DFT results

## BaAlZn2Ga2 [P-3m1, no. 164]
r2SCAN+SOC results
remark: doubtful
D(E) averaged from about 0.2 eV below to about 0.2 eV above E_F: 0.448 states/eV per atom

## RbNaMgO2 [C2/c, no. 15], P = 20 GPa
PBEsol results
lowest zone-center optical phonon frequency (negative if imaginary): 75.87 cm^-1
direction-averaged optical dielectric constant: 3.137
orientationally averaged refractive index in the long-wavelength limit: 1.771

## PdNi2Zn [P4/mmm]
rMS-RPBEl results
net magnetic moment μ: 0.34 μB per atom

## Fe5In [P-3m1, no. 164]
PET-OMat-S (machine-learned potential) results
Voigt–Reuss–Hill shear modulus: 49.50 GPa
Hill Young's modulus E_H: 131.2 GPa
C11: 225.8 GPa
C12: 94.62 GPa
C13: 64.64 GPa
C33: 230.0 GPa

## Na2LiSbSe4 [I-4]
PBEsol results
remark: doubtful: it relaxed to a cell whose proportions differ from the given one's by over 8%
electron effective mass m*: 0.74 mₑ

## Pb3GeS3Se [R3m, no. 160]
PET-MAD-S 1.6 (machine-learned potential) results
remark: without LO-TO splitting
highest phonon wavenumber at q = 0 (without LO–TO splitting): 250 cm^-1

## B35 FeGe
r²SCAN results
a-axis lattice constant: 4.992 Å
cell parameter along the c axis: 4.122 Å
D_calc: 7.194 g/cm³
mean NN distance: 2.502 Å
lab value: a = 4.993, c = 4.053 Å (B35 (CoSn-type) kagome, single crystal, 270 K, synchrotron single-crystal XRD)

## AgSnBi [F-43m, no. 216]
PET-OMat-S (machine-learned potential) results
lowest zone-center optical phonon frequency (negative if imaginary): 40.21 cm^-1

## SnTiO3 [P21/m, no. 11]
mBJ results
remark: doubtful
electron effective mass m*: 2.87 mₑ

## YHOSe [P21/m, no. 11]
r²SCAN results
mean nearest-neighbour distance of O: 0.972 Å

## Li4ZnCuAl2 [Cmmm]
HSE06 results
lowest zone-center optical phonon frequency (negative if imaginary): 15.40 cm^-1

## Ta2WNi [P4/mmm, no. 123]
LAK results
calculated band-gap energy: 0.00 eV